Q: What does DFT-PBEsol give for ordered FeSi0.5Ge0.5 (space group P21)?
A: The formation energy from the elements is -0.39 eV/atom.

Q: What does PBE0 give for ordered Hg0.5Zn0.5S0.5Se0.5 (space group R3m) (ε_biax = -3% in the (0001) plane)?
A: The calculated E_gap is 1.26 eV.

Task: estimate the DFT-PBEsol result for ordered K0.5Li0.5NbO3 (space group Amm2).
Answer: formation energy from the elements -2.61 eV/atom

Task: estimate the HSE12s result for In2CuSb (space group Amm2) (remark: doubtful).
Answer: density of states within about 0.2 eV of the Fermi energy 0.263 states/eV per atom

Task: estimate the PET-OMat-S (machine-learned potential) result for Nb4Au3 (space group P6/mmm).
Answer: bulk modulus 173 GPa

Q: What does DFT (LDA) give for SrO2 (space group I4/mmm) (P = 9 GPa)?
A: The volume is 12.1 Å^3/atom.
In experiments on SrO2 (I4/mmm) at ambient pressure, the volume is 13.76 Å³/atom (diffraction).

Q: What does DFT-PBEsol give for ordered Cd0.6Hg0.4Se0.4Te0.6 (space group Cm) (+1.6% equibiaxial strain in (001), other strain components zero) (remark: doubtful: it relaxed to a cell whose proportions differ from the given one's by over 8%)?
A: The elastic strain energy is 4.680 meV atom⁻¹ and the half-trace of the in-plane stress tensor (compression negative) is 1.540 GPa.

Task: estimate the DFT-PBEsol result for Rb2SeBr6 (space group Fm-3m) (keeping the Rb2SeCl6 lattice) (remark: doubtful).
Answer: mh* (harmonic average over directions) 0.779 mₑ

Q: What does DD-r2SCANH give for C16H22O8 (space group P-1) (P = 3 GPa)?
A: The calculated E_gap is 5.30 eV.

Q: What does vdW-DF-cx give for Co4Pt (space group I4/m) (spins 120° spiral)?
A: The density of states within about 0.4 eV of the Fermi energy is 2.134 states/eV per atom, the highest spin magnetic moment among all atomic sites is 0.943 μ_B and the energy relative to the state initialized with parallel spins is 170.1 meV per Co atom.

Task: estimate the DFT-PBEsol result for HfTa4CN4 (space group R3m).
Answer: volume 10.8 Å^3/atom

Task: estimate the TASK result for Zn3In2Se6 (space group R3) (+2.25% strain applied along the [11-20] axis).
Answer: calculated smallest direct gap 2.134 eV

Q: What does DFT-r2SCAN give for Hf2Pt3Si4 (space group P-3m1)?
A: The volume is 18.0 Å^3/atom.

Task: estimate the DFT-r2SCAN result for VAu (space group P4/mmm) (-1.5% strain applied along the [001] axis) (remark: doubtful).
Answer: density of states within about 0.2 eV of the Fermi energy 1.247 states/eV per atom and uniaxial tensile stress (negative in compression) -0.754 GPa

Q: What does SevenNet-l3i5+D3(BJ) (machine-learned potential) give for LaTaO4 (space group Cmc21) (applied [001]–[100] shear of +1.5%)?
A: The elastic strain energy is 0.872 meV atom⁻¹ and the τ_shear is 1.360 GPa.

Task: estimate the WC result for ErP (space group Fm-3m) (remark: not the ground state).
Answer: calculated E_gap 0.00 eV

Q: What does DFT-r2SCAN give for Ru6Ga5P (space group Immm)?
A: The density of states within about 0.4 eV of the Fermi energy is 0.619 states/eV per atom.

Task: estimate the MEAM (force field) result for FeMnNi3 (space group Cmcm) (P = 10 GPa) (remark: doubtful: it relaxed to a cell whose proportions differ from the given one's by over 8%).
Answer: volume 10.9 Å^3/atom

Q: What does rev-vdW-DF2 give for HfSn4Se10 (space group P-3m1) (-3% strain applied along the [1-100] axis)?
A: The elastic strain energy is 7.087 meV atom⁻¹ and the uniaxial tensile stress (negative in compression) is -2.881 GPa.

Q: What does DFT-r2SCAN give for Ti7Mo6 (space group R-3m)?
A: The volume is 16.7 Å^3/atom.

Q: What does SevenNet-l3i5 (machine-learned potential) give for In7P4As3 (space group R3m) (R3m configuration, 29% heteroatomic pairs)?
A: The bulk modulus is 53 GPa.

Q: What does HSE06+D3(BJ) give for WMo2SnSe8 (space group P3m1)?
A: The formation energy from the elements is -0.48 eV/atom.

Q: What does DFT-r2SCAN give for Cu2SiSe3 (space group Cc) (ε_biax = +4.5% in the (100) plane)?
A: The volume is 22.0 Å^3/atom.

Task: estimate the DFT-r2SCAN result for MgCuSTe (space group P4/mmm) (P = 4.5 GPa).
Answer: volume 18.8 Å^3/atom